Simulation summary

GeSi2C2Sn [I-4m2] by PET-OMAD-S (machine-learned potential) → volume 15.3 Å³ per atom
YScSi₂O₇ [C2] by GGA-PBE → volume 12.4 Å³ per atom
MnFeNi [I4mm] by GGA-PBEsol (remark: doubtful) → volume 10.5 Å³ per atom
Cu₃TaSe₂S₂ [Cmm2] by GGA-PBE → volume 22.6 Å³ per atom
δ-GaSe [P63mc] by MACE-MPA-0+D3(BJ) (machine-learned potential) → volume 24.7 Å³ per atom [experimental value: volume = 24.41 Å³/atom (diffraction)]
alpha-quartz germanium dioxide by GGA-PBE → volume 14.4 Å³ per atom [experimental value: volume = 13.53 Å³/atom (diffraction)]
GeSb₂Se₄ [R3m] by DFT-LDA → volume 25.0 Å³ per atom
Zr₂GeSiO₈ [Imm2] by DFT-LDA → volume 10.4 Å³ per atom